With HSE06, we obtain for trinickel tetraselenide (Fd-3m) a theoretical energy band gap of 0.0 eV. Experiment gives Ni3Se4 (C2/m) a band gap of 0 eV (metallic, no gap).
Calculations on Sn4CuAg4Au (Pm) with r2SCAN yield a theoretical energy band gap of 0.0 eV.